Simulation summary

## titanium monoselenide [Pnma, No. 62]
GGA-PBEsol results
lattice constant a: 6.397 Å
lattice constant b: 3.410 Å
lattice constant c: 6.174 Å
experiment: a = 6.462, b = 3.494, c = 6.222 Å (diffraction, on the paper's own axes)

## MoSTe [P-3m1, No. 164], 2D sheet, 1-layer
HSE06 results
calculated band gap: 1.69 eV

## CuCo (11-20) surface [P-6m2, No. 187], t_film = 3.7 Å
GGA-PBE results
work function: 4.47 eV

## AlAg2SrSb [I4mm, No. 107]
LDA results
lattice constant a: 4.433 Å
lattice constant c: 11.28 Å
density: 6.776 g/cm³
mean distance to the nearest neighbour: 2.744 Å
shortest distance between two atoms: 2.566 Å

## CaCo2As2, (101) film, about 7 Å thick (on the ordered crystal's own axes), with Sb for the outermost As
SCAN results
calculated band gap: 0.00 eV

## BiY2O2 [I4/mmm, No. 139], V_Y×, 25 atoms/cell
r²SCAN results
density of states within about 0.4 eV of the Fermi level: 0.225 states/eV per atom

## Cs2MgZnF6 [Fm-3m]
r²SCAN results
lattice constant a: 8.403 Å

## thortveitite-type yttrium disilicate
MACE-MPA-0 (machine-learned potential) results
shear modulus (Hill average): 57.62 GPa
Young's modulus (Hill average): 151.0 GPa
Poisson's ratio (Hill average): 0.310
longitudinal speed of sound in a polycrystal: 7.348 km/s
transverse speed of sound in a polycrystal: 3.853 km/s
elastic Debye temperature: 539.4 K
experiment: shear modulus 65 GPa, Young's modulus 188 GPa (beta (type C), ceramic, 300 K, nanoindentation), Poisson's ratio 0.32

## Si3GeSn2 (010) surface [Cm, No. 8], 6.2 Å film with H-terminated surfaces
GGA-PBE results
electron affinity: 3.48 eV

## Al2ScYN4 [Pmmm, No. 47]
r²SCAN results
formation energy: -1.43 eV per atom

## zinc selenide, (110) thin film, around 8 angstroms thick, outermost selenium swapped out for sulfur
HSE06 results
ionization potential: 6.47 eV

## Zr2CN [Pmmm], S substituting for N, under +3% of biaxial strain in the (100) plane ({110} on the underlying cubic axes), 1 in 8
r²SCAN results
density of states within about 0.4 eV of the Fermi level: 0.252 states/eV per atom

## Ni2CaP2 [I4/mmm, No. 139], V_Ni×, 25 atoms/cell
GGA-PBEsol results
density of states within about 0.4 eV of the Fermi level: 0.472 states/eV per atom

## NbHfS4 [P2/m, No. 10]
LDA results
density of states within about 0.4 eV of the Fermi level: 0.385 states/eV per atom

## Al6SbP2As3 [P31m, No. 157]
GGA-PBE results
formation energy: -0.49 eV per atom

## tetragonal hafnium oxide (100) surface, t_film = 7.2 Å
HSE06@PBE results
electron affinity: 1.54 eV
experiment: HfO2 (phase not stated): electron affinity 2.7 eV

## gold(I) sulfate [Fddd, No. 70]
HSE06 results
calculated smallest direct gap: 2.588 eV

## In3GaTe2Se2 [P3m1]
HSE06@PBE results
calculated widest gap near the Fermi level: 0.681 eV
calculated gap between filled and empty levels: 0.681 eV

## CrSi2-type tantalum digermanide (0001) surface, t_film = 4.5 Å
r²SCAN results
surface energy: 1.69 J/m²

## 6H-silicon carbide, In_Si (site 3 of 3), 1 out of 24
r2SCAN+rVV10 results
remark: doubtful: it includes the strain energy of another functional's geometry
substitution energy: 4.46 eV

## SrBaNF (11-20) surface [R3m, No. 160], t_film = 3.8 Å
HSE06@PBE results
ionization potential: 2.65 eV

## ZnHgTe2 (11-20) surface [R3m, No. 160], t_film = 8.8 Å
GGA-PBE results
ionization potential: 4.96 eV

## CrPdSb2 (10-10) surface [P-3m1, No. 164], t_film = 7.1 Å
GGA-PBEsol results
density of states within about 0.2 eV of the Fermi level: 0.554 states/eV per atom
spin polarisation near the Fermi level: 34.23 %
largest spin moment on one atom: 3.023 μB

## indium, (111) thin film, around 8 angstroms thick, outermost indium swapped out for gold
LDA+SOC results
remark: doubtful
density of states within about 0.2 eV of the Fermi level: 0.465 states/eV per atom